| Crystal | Symmetry | System | Functional | Remark | Result | experiment |
|---|---|---|---|---|---|---|
| Be<sub>4</sub>SeO<sub>7</sub> | F-43m | temperature: 450 | Boltzmann equation in r2SCAN | - | Tr(κ<sub>L</sub>)/3 at 450 K from DFT (r2SCAN) and the Boltzmann transport equation 27.47 W/m·K; lowest directional κ<sub>L</sub> at 450 K (r2SCAN, phonon BTE) 27.47 W/m·K; max/min LTC anisotropy at 450 K (DFT-r2SCAN + BTE) 1.00; ⟨Γ/ω⟩ (phonon BTE, r2SCAN, 450 K) 0.94 %; relative coherence contribution to the lattice thermal conductivity at 450 K (BTE, r2SCAN) 4.11 % | - |
| CuSc<sub>2</sub>Sb | I4/mmm | - | r2SCAN meta-GGA | the magnetic order is undecided | maximum atomic magnetic moment μ<sub>max</sub> 0.33 Bohr magnetons; net magnetization 0.00 T; abs((N_↑ − N_↓)/(N_↑ + N_↓)) at E<sub>F</sub> 0.00 %; energetic preference for ferromagnetism over the lowest-lying alternative ordering -1 meV per magnetic atom | - |
| YLa<sub>2</sub>C<sub>2</sub>(0001) slab | P-3m1 | - | r2SCAN meta-GGA | - | electron work function 3.3 eV | - |
| Cd2Sn3O8 | C2/m | - | r2SCAN meta-GGA | - | shear modulus μ 36 GPa; tensile modulus 98 GPa | - |
| TiFe3Co8Si4 | Pm-3m | - | r2SCAN meta-GGA | - | magnetization M 1.2 μB per atom | - |
| AgAlSi2As4 | I-4 | temperature: 300 | Boltzmann equation in PET-MAD, on a structure that the potential relaxed and DFT didn't | - | wave-like tunneling fraction of κ<sub>L</sub> at room temperature from the Boltzmann transport equation with a machine learning potential 1.36 %; proportion of heat-carrying phonon scattering due to 4-phonon interactions at room temperature (Peierls-Boltzmann equation, machine-learning force field) 12.9 %; thermal-conductivity-weighted median phonon mean free path at room temperature from the BTE with a machine-learning interatomic potential 86.3 nm; a-axis lattice thermal conductivity at room temperature (BTE, machine-learned potential) 8.15 W/m·K; κ<sub>L</sub> along b at room temperature (BTE, MLIP) 8.15 W/m·K; lattice thermal conductivity κ<sub>L</sub> in the c direction at room temperature from the phonon BTE with a machine learning interatomic potential 5.90 W/m·K | - |
| AlCdCuAgSe<sub>4</sub> | I-4 | - | r2SCAN+rVV10 | - | reflectance contrast between polarisations at 1064 nm 33 points | - |
| Cs<sub>2</sub>Te<sub>2</sub>S | Cc | - | DD-r2SCANH with spin-orbit coupling | - | theoretical energy gap 1.8 eV | - |
| ordered W<sub>0.5</sub>Mo<sub>0.5</sub>S<sub>2</sub> | P-6m2 | temperature: 300 | Boltzmann equation in the hybrid HSE06+D3 | - | HSE06-BTE ⟨κ<sub>l</sub>⟩ at room temperature 110.36 W/m·K; lattice contribution to the thermal conductivity at room temperature, minimized over direction (Boltzmann equation, HSE06 hybrid functional) 4.19 W/m·K; κ<sub>L</sub>,max/κ<sub>L</sub>,min at room temperature (HSE06, BTE) 39.02; phonon ⟨Γ/ω⟩ at room temperature (HSE06, BTE) 0.13 %; relative coherence contribution to the lattice thermal conductivity at room temperature (BTE, HSE06) 0.04 % | - |
| CuNbSi | Pnma | - | r2SCAN meta-GGA | - | bulk modulus B 194 GPa | - |
| 6H-perovskite Ru<sub>2</sub>CaBa<sub>3</sub>O<sub>9</sub> | - | - | r2SCAN meta-GGA | - | maximum atomic magnetic moment μ<sub>max</sub> 1.41 Bohr magnetons; net magnetization 0.00 T | - |
| TiHgO<sub>3</sub> | R3c | - | r2SCAN meta-GGA | - | magnetization M 0.0 μB per atom | - |
| W<sub>11</sub>Sc<sub>9</sub>Ge<sub>4</sub>Si<sub>12</sub> | Pm | - | r2SCAN meta-GGA | - | formation energy per atom -0.5 eV/atom | - |
| MgZr2N3 | Immm | - | r2SCAN meta-GGA | - | crystal density 5.95 g/cm3; signed distance to the hull of all other phases (positive above) 19 meV/atom; cohesive energy 6.30 eV/atom; DOS at E<sub>F</sub> 0.20 per eV per atom | - |
| NbVO5 | P21/c | - | r2SCAN+U+rVV10 | - | crystal density 3.36 g/cm3; signed distance to the hull of all other phases (positive above) 16 meV/atom | - |
| SnZnLi | F-43m | - | r2SCAN+rVV10 | - | V/N 20 Å3/atom | - |
| Al<sub>2</sub>GaSb<sub>3</sub> | I-4m2 | - | r2SCAN+rVV10 | - | V/N 29 Å3/atom | - |
| Sc3CoGa2Al9 | P4/mmm | spin-orbit: if heavy | r2SCAN meta-GGA | - | intrinsic (phonon-limited) resistivity along the easy transport direction at room temperature 10.74 μΩ cm; ρ<sub>max</sub>/ρ<sub>min</sub> over crystal directions 4.10; r2SCAN Ziman electron-phonon resistivity at 77 K, SOC-corrected where applicable 1.35 μΩ cm; d ln ρ<sub>e</sub>-ph/dT at room temperature (r2SCAN, SOC-corrected where applicable) 0.399 % per K; r2SCAN Drude scattering time τ of electrons at room temperature, including any SOC correction 19.1 fs; Drude plasma frequency from r2SCAN, SOC-corrected where applicable 4.22 eV | - |
| beta-MnS | F-43m | - | HSEsol | - | maximum atomic magnetic moment μ<sub>max</sub> 4.24 Bohr magnetons; net magnetization 0.00 T; energetic preference for ferromagnetism over the lowest-lying alternative ordering -141 meV per magnetic atom | ordered moment 5 μB (β, zinc blende, for Mn) |
| Ca<sub>2</sub>CO<sub>3</sub>F<sub>2</sub> | Pbcn | - | r2SCAN meta-GGA | - | magnetization M 0.0 μB per atom | - |
| InPSe2S2 | C2/m | - | r2SCAN+rVV10 | - | magnetization M 0.0 μB per atom | - |
| BiNbO4 | P2/c | - | r2SCAN+rVV10 | - | crystal density 7.75 g/cm3; signed distance to the hull of all other phases (positive above) 9 meV/atom; cohesive energy 5.80 eV/atom | BiNbO4 (phase not stated): density 7.297 g/cm³ (from XRD lattice parameters) |
| PtCaO<sub>2</sub> | C2/m | - | r2SCAN meta-GGA | - | magnetization M 0.0 μB per atom | - |
| Cu2MgMn3O8 | R-3m | - | r2SCAN+U | - | crystal density 5.17 g/cm3; DOS at E<sub>F</sub> 0.116 per eV per atom | - |
| SnPbGeTe<sub>3</sub> | Cm | - | r2SCAN+rVV10 | - | bulk modulus B 34 GPa | - |
| HfAl<sub>10</sub>Tl<sub>8</sub>Cs<sub>2</sub>Ge<sub>9</sub>O<sub>40</sub> | P-4 | - | HSE06 hybrid DFT | - | magnetization M 0.0 μB per atom | - |
| triclinic MoZnO<sub>4</sub> | - | - | HSE06 hybrid DFT | - | theoretical smallest direct gap 5.17 eV | optical gap 3.96 eV (roughly, as the cut-off of a 2 mm thickness, at an unstated temperature, by optical transmission, on a single crystal) |
| Ga<sub>10</sub>MgLiO<sub>16</sub> | C222<sub>1</sub> | wavelength: 633, thickness: 10 | r2SCAN meta-GGA | - | lowest principal plasma energy 2.54 eV; ratio of the two largest principal plasma energies (smaller/larger) 0.94; optical transmission window width above the lowest-energy plasmon 4.28 eV; R(633 nm) 2 %; plasmonic figure of merit −ε′/ε″ at 633 nm 0.00; CIELAB lightness 23 | - |
| CdCsP | P4/nmm | temperature: 300 | Boltzmann equation in PET-MAD, on a structure that the potential relaxed and DFT didn't | - | Tr(κ<sub>L</sub>)/3 at room temperature (BTE, ML interatomic potential) 2.00 W/m·K; phonon thermal conductivity in the direction of highest conductivity at room temperature from Boltzmann transport calculations with an ML potential 2.55 W/m·K; Boltzmann-transport lattice thermal conductivity κ<sub>l</sub> along the poorest-conducting direction at room temperature from a machine-learned force field 0.92 W/m·K; κ<sub>L</sub>,max/κ<sub>L</sub>,min at room temperature (MLIP, BTE) 2.77; average lattice thermal conductivity without isotope scattering at room temperature from the Boltzmann transport equation with a machine-learned interatomic potential 2.02 W/m·K; mode-averaged relative phonon linewidth ⟨Γ/ω⟩ (MLFF + BTE, 300 K) 2.29 % | - |
| Sc<sub>2</sub>TmLaO<sub>6</sub> | Pmc2<sub>1</sub> | - | r2SCAN meta-GGA | - | V/N 13 Å3/atom | - |
| CsCaInS3 | Cmcm | - | optB88-vdW | - | crystal density 3.58 g/cm3; signed distance to the hull of all other phases (positive above) 64 meV/atom | - |
| lanthanum copper scandium oxide La2CuScO6 | P21/c | - | r2SCAN+U | - | V/N 12 Å3/atom | - |